Calculated properties

According to DFT (PBEsol), gamma′-Co4N (+0.8% uniaxial strain along [111]) has a net moment of 1.23 μB per atom. At the PW91 level, L10 NiFe in #123 (at 20 GPa) shows a net moment of 1.59 μB per atom. Measurements on NiFe (alloy, Fm-3m) at ambient pressure find a saturation moment per atom of 1.64 μB (magnetic induction). At the DFT-LDA level, Cr2Nb2C3Si in #156 (+1% biaxial strain in the (0001) plane) shows a net moment of 0.15 μB per atom. According to PBE+U, CoNiO3 in #148 has a net moment of 0.60 μB per atom. At the DFT (PBE) level, B2 MnZn in #221 (+0.8% biaxial strain in the (001) plane) shows a net moment of 0.00 μB per atom. At the r2SCAN meta-GGA level, a free-standing 2D crystal of SnVS4 shows a net moment of 0.17 μB per atom. At the DFT (PBEsol) level, a free-standing 2D crystal of ordered FeSe0.5Te0.5 shows a net moment of 0.90 μB per atom. At the DFT (PBE) level, hexagonal GdH3O3 (+1% biaxial strain in the (0001) plane) shows a net moment of 1.00 μB per atom. In experiments on unstrained GdH3O3 (P63/m), the saturation moment per atom is 0.9986 μB (powder, in a saturating field, 2 K, SQUID magnetisation). According to revPBE, Ti3Co3SiGe2 in #189 has a net moment of 0.09 μB per atom. According to r2SCAN meta-GGA, BaScVO4 in #63 has a net moment of 0.00 μB per atom. According to DFT (PBE), VNbO4 in #115 (on the lattice of AlNbO4) has a net moment of 0.33 μB per atom. At the HSE06 hybrid DFT level, HfNbTi2O8 in #35 (+4.5% shear strain between [100] and [001]) shows a net moment of 0.08 μB per atom. According to LDA+U, inverse trirutile Cr2TeO6 (-0.75% biaxial strain in the (001) plane) (remark: not the ground state) has a net moment of 0.67 μB per atom. According to PBE+U, NiGaBO4 in #62 has a net moment of 0.00 μB per atom. At the BLYP level, Co3Fe in #221 shows a net moment of 1.89 μB per atom. According to DFT (PBE), PtNi5 in #65 (spins ferromagnetic) has a net moment of 0.63 μB per atom. According to DFT-LDA, Cr2VTe4 in #12 (-3% biaxial strain in the (001) plane, other dimensions held) has a net moment of 1.00 μB per atom. According to WC, RuNi2Al in #225 has a net moment of 0.23 μB per atom. According to DFT (PBEsol), W3VS7Se in #156 (+2% biaxial strain in the (0001) plane) has a net moment of 0.05 μB per atom. At the DFT (PBEsol) level, Ba2BiVO6 in #6 shows a net moment of 0.04 μB per atom. At the PBE+U level, CuNi2O4 in #227 shows a net moment of 0.14 μB per atom. According to r2SCAN meta-GGA, MnCoSb2As2 in Pm (at 8 GPa) has a net moment of 0.32 μB per atom. According to r2SCAN meta-GGA, Cr2S3 in #148 (+2.4% uniaxial strain along [0001]) has a net moment of 0.00 μB per atom. At the revTPSS level, Li2MnV3O8 in #160 (-1.5% uniaxial strain along [0001], other dimensions held) shows a net moment of 0.57 μB per atom. At the PBE+U level, NaFeSnO4 in Pmc21 shows a net moment of 0.00 μB per atom. According to rSCAN, FeCoB2 in Pmn21 has a net moment of 0.30 μB per atom. According to HSEsol, Y3TiO6 in #189 has a net moment of 0.09 μB per atom. At the DFT (PBEsol) level, Pb4MnS2Te3 in #12 shows a net moment of 0.50 μB per atom. At the DFT-LDA level, MnFe7 in #10 shows a net moment of 1.96 μB per atom. At the AM05 level, bcc Fe in Im-3m shows a net moment of 2.13 μB per atom. When it is measured, the saturation moment per atom is 2.22 μB (ground state). According to DFT (PBEsol), Sr2SnRuO6 in #123 has a net moment of 0.04 μB per atom. At the DFT-LDA level, a sheet of VOBr (-0.75% biaxial strain in its plane) shows a net moment of 0.67 μB per atom.